DFT results

r2SCAN+rVV10+SOC run on tetragonal Y2Si (I4/mcm, No. 140) finished: formation energy = -0.58 eV/atom
hybrid DFT (HSE06) run on CaAl2SnO6 (R3) finished: theoretical smallest direct gap = 4.384 eV
DFT (r2SCAN) run on Al5As3Sb2 (R3m) finished: theoretical band gap = 1.08 eV
vdW-DF3-opt2 run on HgPb2Cl4 (C2/m) finished: hole mass (harmonic mean over directions) = 0.500 m_e
WC run on trigonal Al2PSb (P3m1, No. 156) finished: theoretical band gap = 0.31 eV
r2SCAN+D4 run on orthorhombic K5H4Cl (Immm, No. 71) (remark: doubtful) finished: hole mass (harmonic mean over directions) = 2.514 m_e
r2SCAN+rVV10 run on TlF (P4/nmm), at 1 GPa finished: change in volume = -3.523 %
DFT (r2SCAN) run on tetragonal Zn2GeO4 (I-42m, No. 121) finished: static dielectric constant = 7.0; vs expt.: Zn2GeO4 (R-3): static permittivity 7.02 (polycrystal, infrared dispersion analysis)
rVV10 run on alpha-MgCl2, +1.8% [1-100]/[11-20] shear strain (remark: without LO-TO splitting) finished: highest zone-center phonon frequency = 334 cm-1
HSE06+BSE run on trigonal WAlLaO6 (P312, No. 149) (remark: doubtful) finished: binding energy of the lowest direct exciton = 0.813 eV, energy of the lowest bright exciton = 3.919 eV, refractive index at 589 nm with excitons = 2.177
LAK run on monoclinic Ga2InAlP3As (Cm, No. 8) finished: volume = 22.9 Å³/atom
SCAN run on ZrVSn (P4/nmm) finished: density of states within about 0.2 eV of the Fermi level = 0.500 states/eV per atom
SOGGA run on tetragonal Pt5ScSi (P4/mmm, No. 123) finished: volume = 15.3 Å³/atom
SOGGA run on Ni2Ga2Al (P-3m1) finished: volume = 13.3 Å³/atom
DFT (r2SCAN) run on tetragonal NbTiHfGe (P4mm, No. 99) finished: formation energy = -0.38 eV/atom
hybrid DFT (HSE06) run on orthorhombic RuTi3 (Cmcm, No. 63) (remark: without LO-TO splitting) finished: highest zone-center phonon frequency = 335 cm-1
DFT-PBEsol run on tetragonal NiGe (I41/amd, No. 141) finished: resistivity times mean free path, ρλ (in the basal plane) = 7.439 10⁻¹⁶ Ω m², resistivity times mean free path, ρλ (along c) = 8.363 10⁻¹⁶ Ω m²
DFT (r2SCAN) run on monoclinic LaSO3Cl (P21/m, No. 11) finished: static dielectric constant = 8.7
MS0 run on B4P2BiSb (P-4m2) finished: mean electron effective mass = 0.27 m_e
DFT (r2SCAN) run on wolframite-type TaGaO4, -1% [100] uniaxial strain finished: lattice constant a = 4.548 Å, lattice constant b = 5.597 Å, lattice constant c = 4.982 Å, density = 8.240 g/cm³, mean distance to the nearest neighbour = 1.924 Å, shortest distance from Ga to its first shell of neighbours = 1.950 Å; vs expt.: TaGaO4 (P2/c): a = 4.592, b = 5.569, c = 4.965 Å (powder, Rietveld refinement, on the paper's own axes)
r2SCAN+SOC run on WAl (P-1) finished: volume = 15.2 Å³/atom
mBEEF run on trigonal YLi3P2 (P-3m1, No. 164) finished: hole mass (harmonic mean over directions) = 0.351 m_e
SG4 run on Mg2HgZn5S8 (P3m1) finished: formation energy = -0.79 eV/atom
RS-DDH run on trigonal SnZrSSe3 (P3m1, No. 156) finished: theoretical smallest direct gap = 1.735 eV
optB88-vdW run on tetragonal Ag3SbTe4 (I-42m, No. 121) finished: formation energy = 0.02 eV/atom
hybrid DFT (HSE06) run on In3Ga2Bi5 (R3m) finished: formation energy = -0.04 eV/atom
DFT (r2SCAN) run on cubic CaSrCs2H6 (Fm-3m, No. 225) (remark: without LO-TO splitting) finished: highest zone-center phonon frequency = 1251 cm-1
hybrid DFT (HSE06) run on CaZrHf2O7 (C2), -1% biaxial strain in the (001) plane finished: volume = 15.3 Å³/atom
DFT (LDA) run on tetragonal Co3Ir5 (P4/mmm, No. 123) finished: density of states within about 0.2 eV of the Fermi level = 1.304 states/eV per atom, spin polarisation near the Fermi level = -4.09 %, largest spin moment on one atom = 0.978 μB
EAM (force field) run on Pd2PtCu (P4/mmm) finished: volume = 14.1 Å³/atom
MACE-MPA-0 (machine-learned potential) run on rhombohedral AgIn2Sc3Se8 (R3m, No. 160) finished: volume = 26.3 Å³/atom
hybrid DFT (HSE06) run on rhombohedral Al2ScYO6 (R-3, No. 148) (remark: doubtful: it includes the strain energy of another functional's geometry) finished: energy of mixing from YSc3O6 and YAl3O6 in the R-3 structure = -9.459 meV/atom